Crystal & Symmetry & System & experiment & Functional & Remark & Result \\
\hline
In5BP2As4 & P1 & - & - & TPSS & - & volume 26 Å³/atom \\
Fe$_{7}$Co$_{6}$Ni & P2/m & - & - & WC & - & net magnetic moment 2.2 μB/atom \\
Ti$_{2}$W$_{2}$AlC$_{3}$ & P3m1 & +2% strain applied along the [0001] axis & - & DFT (PBE) & - & density of states within about 0.4 eV of the Fermi level 0.303 states/eV per atom; energy relative to the unstrained cell 4.356 meV/atom; uniaxial stress, positive in tension 5.901 GPa \\
Gd$_{3}$IrNi & C2/m & - & - & PBE+U & - & volume 24 Å³/atom \\
Ru (ruthenium) & - & - & - & DFT (PBEsol) & without LO-TO splitting & highest zone-center phonon frequency 267 cm-1 \\
AgAuSn$_{2}$ & P$\bar{3}$m1 & - & - & PET-OMat-S (machine-learned potential) & without LO-TO splitting & highest zone-center phonon frequency 170 cm-1 \\
LiBe$_{2}$SiGe & P4/nmm & - & - & DFT (PBE) & doubtful & density of states within about 0.2 eV of the Fermi level 0.213 states/eV per atom \\
Cs4ZrSnI12 & R-3m & +2.25% biaxial strain in the (11-20) plane, other dimensions held & - & PET-MAD-S 1.6+D3(BJ) (machine-learned potential) & - & energy relative to the unstrained cell 3.531 meV/atom; mean in-plane stress, positive in tension 0.573 GPa \\
Co$_{2}$NiAl$_{6}$ & P$\bar{3}$m1 & - & - & MS2 & doubtful: it includes the strain energy of another functional's geometry & formation energy -0.3 eV/atom \\
AlSi$_{2}$NbO$_{8}$ & I$\bar{4}$m2 & - & - & RPBE & doubtful: it includes the strain energy of another functional's geometry & formation energy -2.4 eV/atom \\
ordered Mg$_{0.125}$Zn$_{0.875}$O & C2/m & +1% biaxial strain in (001), no Poisson relaxation & - & DFT (PBEsol) & - & calculated smallest direct gap 1.073 eV \\
InCu$_{7}$O$_{4}$ & P2/m & biaxial ε$_{∥}$ = -1.5%, (100) plane & - & PBE+U & - & mean electron effective mass 0.84 m_e \\
Mo2Rh3 & P-3m1 & at 5 GPa & - & DFT (PBE) & - & density of states within about 0.2 eV of the Fermi level 1.248 states/eV per atom \\
Ni$_{3}$Sn$_{2}$Sb$_{2}$ & C2/m & - & - & DFT (PBE) & - & formation energy -0.2 eV/atom \\
HfCo$_{2}$Al$_{2}$ & Pbcm & - & - & DFT (PBE) & - & lattice constant a 7.711 Å; lattice constant b 7.177 Å; lattice constant c 5.122 Å \\
ordered Sc$_{0.25}$Ga$_{0.5}$Al$_{0.25}$N & P3m1 & at p = 4 GPa & - & WC & - & volume 12 Å³/atom \\
Li2CuO2 & C2/c & -1% uniaxial strain along [100] & - & DFT (PBEsol) & - & density of states within about 0.2 eV of the Fermi level 0.685 states/eV per atom; energy relative to the unstrained cell 0.362 meV/atom; uniaxial stress, positive in tension -1.160 GPa \\
ordered AlAs$_{0.5}$Sb$_{0.5}$ & R3m & -1% strain applied along the [11$\bar{2}$0] axis & - & r2SCAN meta-GGA & without LO-TO splitting & highest zone-center phonon frequency 363 cm-1 \\
BaCaAsI & Pmm2 & - & - & HSE06 hybrid DFT & - & calculated smallest direct gap 1.662 eV \\
GeSiCSn & R3m & strained +1.5% in shear between [1$\bar{1}$00] and [11$\bar{2}$0] & - & PET-OMAD-S (machine-learned potential) & - & energy relative to the unstrained cell 0.759 meV/atom; shear stress 0.927 GPa \\
2H-silicon carbide & P6$_{3}$mc & wurtzite input cell & SiC (F-43m): formation enthalpy -73.1 kJ/mol (give or take 0.033, at 298 K) & vdW-DF-cx & doubtful: it includes the strain energy of another functional's geometry & formation energy -0.3 eV/atom \\
BaPbHf2O6 & P4/mmm & at 10 GPa & - & rSCAN & - & volume 13 Å³/atom \\
HfSnSi2O8 & Immm & - & - & revTPSS & doubtful: it includes the strain energy of another functional's geometry & formation energy -2.5 eV/atom \\
β-H$_{2}$CoO$_{2}$ & - & - & - & rev-vdW-DF2 & - & density of states within about 0.2 eV of the Fermi level 0.918 states/eV per atom; spin polarisation near the Fermi level -99.88 %; largest spin moment on one atom 2.612 μB \\
Zn6Te5Se & P31m & - & - & DFT-LDA & - & volume 27 Å³/atom \\
V$_{2}$Te$_{3}$ & R$\bar{3}$ & biaxial ε$_{∥}$ = -2%, (0001) plane & - & DFT (PBE) & - & net magnetic moment 0.8 μB/atom \\
gupeiite (triiron silicide) & - & - & - & SevenNet-0 (machine-learned potential) & without LO-TO splitting & highest zone-center phonon frequency 338 cm-1 \\
Nb$_{5}$N$_{6}$ & P6$_{3}$/mcm & -1.5% biaxial strain in (10$\bar{1}$0), no Poisson relaxation & - & DFT (PBE) & - & density of states within about 0.4 eV of the Fermi level 0.285 states/eV per atom; energy relative to the unstrained cell 11.01 meV/atom; mean in-plane stress, positive in tension -10.54 GPa \\
In$_{2}$AlAs$_{3}$ & I$\bar{4}$m2 & - & - & PET-OMat-S (machine-learned potential) & - & volume 27 Å³/atom \\
KSnPBr$_{2}$ & P$\bar{6}$m2 & - & - & DFT (PBE) & - & calculated band gap 0.0 eV \\
Rb$_{2}$Cr$_{6}$O$_{13}$ & C2/m & - & - & PBE+U & - & formation energy -2.0 eV/atom \\
MgGd$_{2}$PtO$_{6}$ & P2$_{1}$/c & - & - & PBE+U & - & formation energy -2.9 eV/atom \\